[r²SCAN] ordered Mg0.5Zn0.5O in #141: V/N = 9.5 Å³/atom
[LDA] Co2 Cu1 Pt1 Ti2 W2 in #69: V/N = 13.1 Å³/atom
[HSE06] InGa2P2Sb in Imm2: V/N = 24.7 Å³/atom
[PET-OMat-S (machine-learned potential)] intermetallic Mn3Pt2 in #123, +2% axial strain in the [100] direction (remark: not the ground state): V/N = 14.7 Å³/atom
[MACE-MPA-0 (machine-learned potential)] Br1 Cl3 Pd1 Tl2 in #38, -1.6% axial strain in the [001] direction: V/N = 34.6 Å³/atom
[r²SCAN] rubidium lithium cadmium sulfide RbLiCdS2 in #119: V/N = 24.4 Å³/atom
[r²SCAN+SOC] Ti2Ni in I4/mcm: V/N = 14.7 Å³/atom; vs lab value: Ti2Ni (Fd-3m): volume = 14.94 Å³/atom (diffraction)
[PBEsol] ordered Mg0.25Cd0.75Te in #160: V/N = 34.0 Å³/atom
[HSE12] L12 Ag3In: V/N = 18.6 Å³/atom; vs lab value: volume = 17.79 Å³/atom (diffraction)
[PET-OMAD-S (machine-learned potential)] InGa3As2Sb2 in Amm2: V/N = 27.0 Å³/atom
[PBEsol] SnSi2Ge3 in I-4m2, +2% uniaxial strain along [001]: V/N = 23.7 Å³/atom
[PBEsol] YPtSb in F-43m, -2.25% uniaxial strain along [111]: V/N = 22.9 Å³/atom; vs lab value: unstrained YPtSb (F-43m): volume = 23.05 Å³/atom (diffraction)
[r²SCAN+D3(BJ)] Al1 As4 B1 In2 in #38, 1 GPa: V/N = 22.4 Å³/atom
[vdW-DF2] yttrium zirconium phosphide Y2ZrP3 in #69: V/N = 22.5 Å³/atom
[PET-OMat-S (machine-learned potential)] ordered Ta0.5Nb0.5SiC2 in #156, biaxial ε_∥ = -1.5%, (10-10) plane: V/N = 12.2 Å³/atom
[PET-MAD-S 1.6 (machine-learned potential)] indium gallium aluminum phosphide In2Ga4AlP7 in #44: V/N = 21.7 Å³/atom